cubic Zr$_3$Ge in Pm$\bar{3}$n, No. 223
functional: HSE06 hybrid DFT
N(E) within ~0.2 eV of E$_F$: 0.873 states/eV per atom

tetragonal Sc$_4$CSb$_2$ in I4/mmm, No. 139
functional: HSEsol
N(E) within ~0.2 eV of E$_F$: 0.712 states/eV per atom

tetragonal Ru$_2$CoNiAl$_4$ in P4mm, No. 99, lattice parameters set to Ru$_2$PtNiAl$_4$ values
functional: GGA-PBEsol
N(E) within ~0.2 eV of E$_F$: 0.623 states/eV per atom
isotropic shear modulus μ (Hill approximation): 91.29 GPa
E$_{Hill}$: 228.7 GPa
elastic stiffness constant C$_{11}$: 234.1 GPa
elastic stiffness constant C$_{12}$: 115.4 GPa
elastic stiffness constant C$_{13}$: 100.6 GPa

trigonal BaPbAu$_2$As$_2$ in P$\bar{3}$m1, No. 164, biaxial ε$_∥$ = +1.6%, (11$\bar{2}$0) plane
functional: M06-SX
N(E) within ~0.2 eV of E$_F$: 0.110 states/eV per atom

tetragonal CuTl$_5$ in P4/mmm, No. 123
functional: r2SCAN+SOC
N(E) within ~0.2 eV of E$_F$: 0.509 states/eV per atom

VSn in P213
functional: r2SCAN meta-GGA
N(E) within ~0.2 eV of E$_F$: 0.646 states/eV per atom
isotropic shear modulus μ (Hill approximation): 23.23 GPa
E$_{Hill}$: 65.83 GPa
elastic stiffness constant C$_{11}$: 195.3 GPa
elastic stiffness constant C$_{12}$: 100.9 GPa
elastic stiffness constant C$_{44}$: 13.83 GPa

Cd5Cu in Cmmm, at 2 GPa
functional: GGA-PBEsol
N(E) within ~0.2 eV of E$_F$: 0.342 states/eV per atom

shandite Co$_3$Sn$_2$S$_2$
functional: r2SCAN meta-GGA
N(E) within ~0.2 eV of E$_F$: 0.299 states/eV per atom
spin polarisation of the electronic states near the Fermi level: 97.62 %
largest atomic spin magnetic moment: 0.414 Bohr magnetons
expt.: ordered moment 0.33 μB (rhombohedral shandite, single crystal, for Co, 10 K, SQUID hysteresis loop)

orthorhombic SnAl$_2$GeP$_4$ in Fmm2, No. 42
functional: rMS-RPBEl
N(E) within ~0.2 eV of E$_F$: 0.118 states/eV per atom

NbIr in P4/mmm, +1% uniaxial strain along [001]
functional: DFT-LDA
N(E) within ~0.2 eV of E$_F$: 0.852 states/eV per atom
⟨v$_F$⟩: 6.080 10⁵ m/s
uniaxial stress σ (positive in tension): 3.039 GPa

cubic MgCo$_6$GaC$_2$ in Fm$\bar{3}$m, No. 225, +1.5% uniaxial deformation along [111]
functional: r2SCAN meta-GGA
N(E) within ~0.2 eV of E$_F$: 0.470 states/eV per atom
spin polarisation of the electronic states near the Fermi level: 22.98 %
largest atomic spin magnetic moment: 0.977 Bohr magnetons

tetragonal Ru$_6$CoNi$_3$ in P4mm, No. 99
functional: SOGGA
N(E) within ~0.2 eV of E$_F$: 1.313 states/eV per atom
spin polarisation of the electronic states near the Fermi level: -7.20 %
largest atomic spin magnetic moment: 0.899 Bohr magnetons

Sc3Ga in Immm
functional: DFT-LDA
N(E) within ~0.2 eV of E$_F$: 0.943 states/eV per atom
⟨v$_F$⟩: 2.587 10⁵ m/s

hexagonal NiZn$_2$Al in P6$_3$/mmc, No. 194, lattice parameters set to PtZn$_2$Al values
functional: r2SCAN meta-GGA
N(E) within ~0.2 eV of E$_F$: 0.263 states/eV per atom

hexagonal Sc$_3$FeGa$_3$Ge$_2$ in P$\bar{6}$2m, No. 189
functional: optB88-vdW
N(E) within ~0.2 eV of E$_F$: 0.354 states/eV per atom

tetragonal AgIn$_4$ in I4$_1$/a, No. 88
functional: GGA-PBEsol
N(E) within ~0.2 eV of E$_F$: 0.446 states/eV per atom

tetragonal Fe$_4$Pd$_4$Ni in I4/mmm, No. 139
functional: GGA-PBEsol
N(E) within ~0.2 eV of E$_F$: 0.972 states/eV per atom
spin polarisation of the electronic states near the Fermi level: -69.73 %
largest atomic spin magnetic moment: 2.905 Bohr magnetons

Y3Rh2PdIn3 in P-62m
functional: v2-sregTM
N(E) within ~0.2 eV of E$_F$: 0.603 states/eV per atom

rhombohedral BaBiF$_6$ in R$\bar{3}$m, No. 166, 2 GPa
functional: r2SCAN meta-GGA
N(E) within ~0.2 eV of E$_F$: 0.434 states/eV per atom

orthorhombic PtCd$_4$ in Ccce, No. 68, lattice parameters set to PtSn$_4$ values
functional: r2SCAN meta-GGA
N(E) within ~0.2 eV of E$_F$: 0.387 states/eV per atom

hexagonal RhCo$_7$ in P$\bar{6}$m2, No. 187, biaxial ε$_∥$ = +2.4%, (11$\bar{2}$0) plane
functional: GGA-PBEsol
N(E) within ~0.2 eV of E$_F$: 0.955 states/eV per atom
spin polarisation of the electronic states near the Fermi level: -52.94 %
largest atomic spin magnetic moment: 1.778 Bohr magnetons
strain energy per atom: 16.91 meV/atom
average in-plane stress (tensile positive): 10.14 GPa

orthorhombic La$_2$LuNiAl$_3$Ge$_2$ in Amm2, No. 38, +3% axial strain along [010] at fixed cross-section
functional: GGA-PBEsol
N(E) within ~0.2 eV of E$_F$: 0.496 states/eV per atom
strain energy per atom: 5.154 meV/atom
uniaxial stress σ (positive in tension): 2.688 GPa

cubic La$_6$C$_2$SnSb in Fm$\bar{3}$m, No. 225
functional: HSE06 hybrid DFT
N(E) within ~0.2 eV of E$_F$: 0.510 states/eV per atom
isotropic shear modulus μ (Hill approximation): 46.10 GPa
E$_{Hill}$: 112.7 GPa
elastic stiffness constant C$_{11}$: 145.0 GPa
elastic stiffness constant C$_{12}$: 29.02 GPa
elastic stiffness constant C$_{44}$: 39.51 GPa

tetragonal Mg$_2$ScPd$_3$ in P4/mmm, No. 123
functional: M06-SX
N(E) within ~0.2 eV of E$_F$: 0.291 states/eV per atom